Simulation summary

Within PET-OMAD-S (machine-learned potential), NaSr2LaSe4 in P2/m (-1% biaxial strain in the (001) plane) is found to have a V/N of 28.6 Å³ per atom.
Ti2PtAuIn2 in P-6m2 was studied in rSCAN, where its V/N equals 17.9 Å³ per atom.
WN in P63mc was studied in GGA-PBEsol, where its V/N equals 11.5 Å³ per atom. In the lab, WN (P-6m2) shows a volume of 10.23 Å³/atom (diffraction).
Within r²SCAN, Ti3Mo3RhCu in R3 is found to have a V/N of 15.0 Å³ per atom.
Within Stillinger-Weber (force field), Zn8SeTe7 in P3m1 is found to have a V/N of 27.6 Å³ per atom.
Within GGA-PBEsol, Ba2SnF8 in C2/m is found to have a V/N of 18.1 Å³ per atom.
Pt2Rh in P-3m1 was studied in HSE12, where its V/N equals 14.6 Å³ per atom.
Rb2TeSOF4 in Cm was studied in OFR2, where its V/N equals 19.5 Å³ per atom.